DFT results

FeAl6Ge2 in P-62m by MACE-MPA-0 (machine-learned potential) -> volume 15.9 Å3/atom
NiAgCu6 in P2/m, at 2.5 GPa by r2SCAN meta-GGA -> N(E) within ~0.2 eV of EF 0.345 states/eV per atom
Sc2MnCuC in P4/mmm by DFT-LDA (remark: not the ground state; doubtful) -> formation energy -0.28 eV/atom
SnPt2S2Se4 in P-3m1 by DFT-LDA (remark: doubtful: it includes the strain energy of another functional's geometry) -> formation energy -0.43 eV/atom
rock salt neptunium phosphide by r2SCAN meta-GGA -> N(E) within ~0.2 eV of EF 1.213 states/eV per atom, average vF 1.488 10⁵ m/s, degree of spin polarisation around EF 80.95 %, largest on-site spin moment 3.409 Bohr magnetons; vs lab value: ordered moment = 1.8 μB (NaCl type, for Np, smaller of two moments in 3+3- structure)
aluminium arsenide (AlAs), -3% biaxial strain in (001), no Poisson relaxation by AM05 -> total energy per atom referenced to zero strain 22.18 meV/atom, mean in-plane normal stress in the tension-positive convention -5.429 GPa
Mg3Sc2O6 in R3m by HSE06 hybrid DFT -> calculated smallest direct gap 4.607 eV, mh* (harmonic average over directions) 1.352 m_0, polycrystalline shear modulus in the Voigt-Reuss-Hill approximation 62.88 GPa, VRH-averaged elastic modulus E 164.8 GPa, elastic stiffness coefficient c11 247.4 GPa, elastic stiffness coefficient c12 137.8 GPa
TaNbC2 in P2/m, P2/m configuration by SCAN -> N(E) within ~0.4 eV of EF 0.323 states/eV per atom
Fe6GaGe in P4/mmm by r2SCAN meta-GGA -> volume 12.1 Å3/atom
Rb3KZn2Pb2 in Pm by CAM-B3LYP -> calculated Eg 2.49 eV
LaPd6Bi in P4/mmm by DFT (PBEsol) (remark: without LO-TO splitting) -> highest phonon wavenumber at q = 0 (without LO–TO splitting) 166 cm-1
Y2ScAlN4 in Pmm2 by HSE06 hybrid DFT -> volume 12.3 Å3/atom
Chevrel-phase NpMo6Se8 in R-3 by MGGAC (remark: doubtful: so small a gap may close between the k-points) -> calculated Eg 0.08 eV
CsGeSbCl6 in P312 by HSE06 hybrid DFT -> calculated Eg 3.90 eV
BiBr2I in C2/m by HSE06+D3 -> volume 40.3 Å3/atom
Cs3Cl2Br in P-6m2, uniaxially strained by +1.6% along [0001] by PET-OMat-S (machine-learned potential) -> volume 46.5 Å3/atom
Mn6FeCo5 in Immm by PBEsol+DMFT -> largest screened d-shell local moment in the paramagnetic phase 3.013 Bohr magnetons, largest instantaneous d-shell magnetic moment 3.305 Bohr magnetons
CrTi2HfN4 in Cmmm, uniaxially strained by -1% along [010] by PET-OMat-S (machine-learned potential) -> total energy per atom referenced to zero strain 1.443 meV/atom, longitudinal stress in uniaxial tension (+) or compression (−) -4.696 GPa
TaAg2Al5 in I4/mmm by PET-OMat-S (machine-learned potential) -> bulk modulus K 98 GPa
Co4Ru5 in I4/mmm by SevenNet-0 (machine-learned potential) -> formation energy 0.12 eV/atom
RuAl2 in I4/mmm, uniaxially strained by +1% along [001] by MACE-MPA-0 (machine-learned potential) -> total energy per atom referenced to zero strain 1.078 meV/atom, longitudinal stress in uniaxial tension (+) or compression (−) 2.482 GPa
Y4CGa2 in I4/mmm by r2SCAN meta-GGA -> polycrystalline shear modulus in the Voigt-Reuss-Hill approximation 31.86 GPa, VRH-averaged elastic modulus E 82.87 GPa, elastic stiffness coefficient c11 153.9 GPa, elastic stiffness coefficient c12 10.20 GPa, elastic stiffness coefficient c13 46.48 GPa, elastic stiffness coefficient c33 108.9 GPa
nevskite (bismuth monoselenide) in P-3m1 by GFN1-xTB (tight binding) -> volume 26.7 Å3/atom; vs lab value: BiSe (Fm-3m): volume = 26.87 Å³/atom (diffraction)
KScNb2O6 in I-42m by DFT (PBEsol) -> N(E) within ~0.2 eV of EF 0.598 states/eV per atom